Computed values

PBEsol run on ordered In0.25Ga0.5Al0.25Sb in P-42m, Vac_Al^0, 32-atom cell finished: calculated energy gap between occupied and unoccupied states = 0.000 eV
GW (G0W0@r²SCAN) run on ilmenite-type MgGeO3(10-11) surface in R-3, 4.1 Å film finished: calculated minimum direct energy gap = 6.069 eV; vs measured: bulk MgGeO3 (Pbca): optical gap 5.68 eV (polycrystal, 295 K, diffuse reflectance)